Q: What does GGA-PBE give for YCoIrGa2 in P4/nmm (no spin)?
A: The cell volume per atom is 17.2 Å³/atom.

Q: What does r²SCAN give for UPtGe in P6₃mc?
A: The theoretical Eg is 0.00 eV.

Q: What does r2SCAN+U give for CuCrO(AsO₄) in C2/c?
A: The magnetic moment is 0.25 μB per atom.

Q: What does HSE give for MgBe₂(PO₄)₂ in C2?
A: The theoretical Eg is 7.44 eV.

Task: estimate the r²SCAN result for K₂FeO₃ in P2₁/c.
Answer: ΔHf -1.66 eV/atom

Task: estimate the GGA-PBEsol result for 3R delafossite YCuO₂.
Answer: density ρ 5.09 g/cm³

Task: estimate the GGA-PBE result for Os₂BeSi in Fm-3m.
Answer: ΔHf -0.28 eV/atom

Q: What does r2SCAN+rVV10 give for CmBO3 in Pna21?
A: The theoretical direct band gap is 4.00 eV.

Q: What does r2SCAN+U+rVV10 give for Ba₂CrO₂(CO₃) in P-42₁m?
A: The cell volume per atom is 14.3 Å³/atom.

Q: What does r2SCAN+U give for CdI2-type VBr2 in P-3m1?
A: The highest magnetic moment on any atom is 2.59 Bohr magnetons, the magnetisation μ0M is 0.00 T and the energy advantage of parallel spin alignment over the best alternative arrangement is -13 meV per magnetic atom.

Task: estimate the r2SCAN+U result for potassium ferrite in I-42d.
Answer: density ρ 3.35 g/cm³ and energy relative to competing phases 6 meV atom⁻¹

Task: estimate the PBEsol against the same mixture result for KNi₄Sb₂ in R-3m (compare: mixture).
Answer: formation energy with respect to competing phases (PBEsol) -22 meV atom⁻¹

Task: estimate the r2SCAN+U result for Cr₂V₅O₈ in C2/m.
Answer: cell volume per atom 10.4 Å³/atom

Q: What does GGA-PBE give for ZrCo₂Si₅ in Cmmm?
A: The density ρ is 5.12 g/cm³, the energy relative to competing phases is 49 meV atom⁻¹, the cohesive energy is 5.42 eV/atom and the N(EF) is 0.35 per eV per atom.

Task: estimate the r²SCAN result for HfOsB in P-62m.
Answer: ΔHf -0.77 eV/atom

Q: What does GGA-PBE give for TaNbAs in Pnma?
A: The magnetic moment is 0.00 μB per atom.

Q: What does r2SCAN+U give for NaNiRuO4 in P-1?
A: The energy advantage of parallel spin alignment over the best alternative arrangement is -96 meV per magnetic atom.

Q: What does r²SCAN give for Cd4SbI5 in Cm?
A: The cell volume per atom is 42.5 Å³/atom.

Task: estimate the r²SCAN result for Sr₂PbZrO₅ in Ima2.
Answer: density ρ 6.13 g/cm³ and cohesive energy 5.80 eV/atom

Task: estimate the r²SCAN result for Ag₅Re₃O₁₂ in P-4 (no spin).
Answer: density ρ 6.03 g/cm³ and cohesive energy 4.74 eV/atom

Q: What does r2SCAN+rVV10 give for B₉O₁₃Cl in C2?
A: The ΔHf is -2.49 eV/atom.

Q: What does GGA-PBE give for DyIrSb in Pnma (remark: 4f levels left out)?
A: The theoretical Eg is 0.00 eV.

Experimentally, GaPO4 (P3121) has a volume of 12.74 Å³/atom (293 K, diffraction).
Q: What does r2SCAN0 give for GaPO4 in Cc?
A: The cell volume per atom is 15.2 Å³/atom.

Q: What does r2SCAN+rVV10 give for zincblende beryllium selenide in F-43m?
A: The ΔHf is -0.94 eV/atom.